Computed values

crystal, space group, case, method, remark, result, experimental value
ordered TaAs0.5P0.5, "Imm2, no. 44", "(0 1 0) facet, film thickness 3.4 Å", PBE, -, mean distance to the nearest neighbour 2.465 Å; distance between the film's outermost nuclei 4.820 Å; shortest distance between two atoms 2.427 Å, -
TlVO3, "Pbcm, no. 57", "(0 1 0) facet, film thickness 5.5 Å", PBEsol, -, surface energy 0.21 J/m2, -
ordered Cd0.4Zn0.6O, "Cm, no. 8", "chlorine substitutional on oxygen (site 2 of 5), substituted fraction x = 1/15", WC, doubtful: it includes the strain energy of another functional's geometry, substitution energy 1.24 eV, -
GaAl4P5, I-4, "(100) surface, 4.4 Å film", PBE, -, calculated band gap 0.76 eV, -
Sc2AgAl, "Fm-3m, no. 225", -, SevenNet-l3i5 (machine-learned potential), -, volume 20.4 Å³/atom, -
S-phase MgCuAl2, -, "(0 0 1) facet, film thickness 14.1 Å", r2SCAN+rVV10, -, density of states within about 0.2 eV of the Fermi level 0.346 states/eV per atom, -
wurtzite AlN, P63mc, "Zn substituting for Al, 1 in 24", vdW-DF-cx, -, net spin moment of the cell 0.925 μB; largest spin moment on one atom 0.289 μB, -
Au2InGa2, P63/mmc, "(0001) surface, 6.6 Å film", PBE, -, calculated band gap 0.00 eV, -
ordered In0.25Ga0.5Al0.25Sb, "P1, no. 1", "neutral gallium on the aluminum site, 32-atom supercell, elemental reference states", PET-MAD-S 1.6 (machine-learned potential), -, formation energy 0.05 eV, -
CdHgTe2, R3m, "(11-20) surface, 4.7 Å film", PBE, -, surface energy 0.12 J/m2, -
2H-SiC, P63mc, "N substituting for C, 1 in 24", r2SCAN, -, lattice constant a 3.067 Å; lattice constant c 5.044 Å; mean distance from the doped site to its 4 nearest neighbours 1.907 Å; change in volume per atom -0.518 %, -
orthorhombic tridymite (SiO2), "C2221, no. 20", "(1 1 0) facet, film thickness 13.0 Å", PBE, doubtful: it includes the strain energy of another functional's geometry, surface energy 1.75 J/m2, SiO2 (phase not stated): mean surface energy 0.307 J/m² (silica)
ZnO, -, "(10-10) facet, film thickness 5.7 Å", PBE, -, ionization potential 5.81 eV, ionisation energy 8 eV ((10-10) face)
ZrGeO4, "Cmmm, no. 65", "neutral germanium vacancy, 24-atom supercell, elemental reference states", PET-OMat-S+D3(BJ) (machine-learned potential), -, formation energy 10.26 eV, -
W4S5Te3, Pm, "neutral S-on-W antisite (site 2 of 4), 24-atom cell", PBE+D3(BJ), -, mean outward shift of the defect site's first shell of neighbours 0.049 Å; largest shift of a host atom 0.092 Å, -
chalcopyrite CdSiAs2, I-42d, -, HSE06@PBE, -, calculated band gap 1.37 eV, band gap 1.55 eV
Si3N4, -, "thin film exposing the (0001) face, ~7 Å thick", PBE, -, electron affinity 3.81 eV, -
ordered InP0.25Sb0.75, "Pmm2, no. 25", -, PBE, -, formation energy -0.12 eV/atom, -
ordered In0.5Ga0.5Se0.5Te0.5, "R3m, no. 160", "2D sheet, thickness of 2 layers", PBE+D3(BJ), -, cleavage energy 0.34 J/m2, -
ordered Cd0.2Zn0.8S0.6Se0.4, "Cm, no. 8", "phosphorus substitutional on selenium (site 2 of 2), substituted fraction x = 1/6", PET-OMat-S (machine-learned potential), -, substitution energy 1.66 eV, -
KCl, -, "sulfur substitutional on chlorine, substituted fraction x = 1/16", PBE, -, lattice constant a 6.392 Å; mean distance from the doped site to its 6 nearest neighbours 3.237 Å; change in volume per atom 0.498 %, -
Ag3Zn3Ga2, "Amm2, no. 38", "aluminum substitutional on zinc (site 1 of 2), substituted fraction x = 1/12", RPBE, -, density of states within about 0.4 eV of the Fermi level 0.253 states/eV per atom, -
Co2Cu, "P-3m1, no. 164", "(10-10) facet, film thickness 8.5 Å", PBEsol, -, mean distance to the nearest neighbour 2.386 Å; distance between the film's outermost nuclei 7.512 Å; shortest distance between two atoms 2.329 Å, -
Hf3Ta2S6Se4, P3m1, -, PBE+D3(BJ), -, lattice constant a 3.537 Å; lattice constant c 29.44 Å, -
NiCu, "P-6m2, no. 187", -, optB88-vdW, doubtful, density of states within about 0.2 eV of the Fermi level 0.799 states/eV per atom; spin polarisation near the Fermi level -15.40 %; largest spin moment on one atom 0.124 μB, -
TiSn2Se6, "P-3m1, no. 164", "indium substitutional on tin, 12.5% In doping", PBE0, -, calculated widest gap near the Fermi level 0.745 eV; calculated gap between filled and empty levels 0.000 eV; largest spin moment on one atom 0.121 μB, -
Ba2OI2, Ibam, "neutral O vacancy, 30-atom cell", LDA, "doubtful: the moment doesn't fit the electron count, so bands are partly filled on this k-mesh", calculated widest gap near the Fermi level 2.519 eV; calculated gap between filled and empty levels 0.000 eV, -
pyrite PdSe2, -, "(1 0 0) facet, film thickness 9.3 Å", PBE, doubtful: it includes the strain energy of another functional's geometry, surface energy 0.14 J/m2, -
NiSO, "R3m, no. 160", "2D sheet, 1L", rev-vdW-DF2, -, calculated smallest direct gap 0.888 eV, -
V2MnFe, "P4/mmm, no. 123", "(1 1 0) facet, film thickness 4.0 Å", BLYP, doubtful: it includes the strain energy of another functional's geometry, surface energy 2.15 J/m2, -
InGaNSb, "R3m, no. 160", -, rVV10, -, density of states within about 0.4 eV of the Fermi level 0.248 states/eV per atom, -
3R-MoSSe, -, "2D sheet, thickness of 5 layers", PBE+D3(BJ), -, mean distance to the nearest neighbour 2.445 Å; height between the outermost atoms 28.07 Å; mean spacing of the layers 6.206 Å, -